Simulation summary

compound & space group & system & method & calculated bandgap energy [eV] & observed \\
\hline
Na2IrO3 & C2/m & - & revPBE+D3 & 0.0 & optical gap = 0.34 eV (onset of Mott gap, approximate) \\
marcasite FeTe2 & Pnnm & - & revTPSS & 0.2 & band gap = 0.35 eV (electrical transport) \\
Ni2Mo3O8 & P6_3mc & on the r2SCAN+U structure & B3LYP & 3.0 & band gap = 1.7 eV (polar hexagonal A2Mo3O8 (kamiokite type), single crystal, optical transmittance) \\
Li2In2SiS6 & Cc & on the r2SCAN structure & DD-RSH-CAM with spin-orbit coupling & 4.0 & optical gap = 3.61 eV (at an unstated temperature) \\
Li2TiGeO5 & P4/nmm & - & HSE06+D3 & 5.7 & - \\
hexagonal La2O3 & P-3m1 & - & SCAN & 4.2 & band gap = 5.4 eV (single crystal, optical absorption edge) \\
Aurivillius-phase SrBi2Nb2O9 & Cmc2_1 & - & HSE06, corrected for spin-orbit coupling & 3.8 & band gap = 3.43 eV (orthorhombic) \\
spinel Ag2WO4 & - & - & B3LYP & 3.7 & band gap = 3.21 eV (powder, diffuse reflectance) \\
CsSbS2 & P21/c & on the r2SCAN+rVV10 structure & G₀W₀@r2SCAN & 3.1 & - \\
forsterite (Mg2SiO4) & Pnma & on the r2SCAN structure & r2SCANh & 6.5 & band gap = 8.7 eV (forsterite, 300 K, normal-incidence specular reflectance) \\
KBiSe2 & R-3m & - & HSEsol & 1.7 & band gap = 1.09 eV (powder, diffuse reflectance) \\
chalcanthite (CuSO4·5H2O) & - & - & BLYP & 0.9 & - \\
Cs2PdSe8 & I4_1/acd & on the r2SCAN+rVV10 structure & r2SCAN0 & 2.9 & - \\
MnGeAs2 & I-42d & on the r2SCAN structure & r2SCANh & 1.7 & - \\
Sr2SnS3F2 & Pnma & - & HSE06, corrected for spin-orbit coupling & 3.2 & Sr2SnS3F2 (orthorhombic): band gap = 3.06 eV \\
hexagonal perovskite Ba5Ta4O15 & - & on the r2SCAN structure & HSE06 & 4.5 & optical gap = 3.97 eV (hexagonal layered perovskite, powder, 298 K, UV-vis diffuse reflectance) \\
Pb4V2O4(Se2O5)(SeO3)4 & Fdd2 & on the r2SCAN structure & PBEsol-1/2 & 2.7 & - \\
EuO & Fm-3m & - & HSEsol & 0.0 & optical gap = 1.11 eV (rock-salt, 300 K) \\
CsGeB3O7 & Pna2_1 & on the r2SCAN structure & B3LYP & 7.0 & band gap = 5.76 eV \\
YSAG (Y3Sc2Al3O12) & - & on the r2SCAN structure & DD-RSH-CAM with spin-orbit coupling & 7.7 & band gap = 6.0 eV (garnet, 298 K) \\
wolframite-type MnMoO4 & - & - & BLYP & 0.8 & - \\
3R-LaCuO2 & - & - & B3LYP & 4.4 & - \\
spinel CdFe2O4 & - & - & HSE06+D3 & 3.4 & band gap = 2.3 eV \\
wurtzite GaN & P6_3mc & - & LAK & 2.5 & band gap = 3.4 eV (wurtzite, at Γ) \\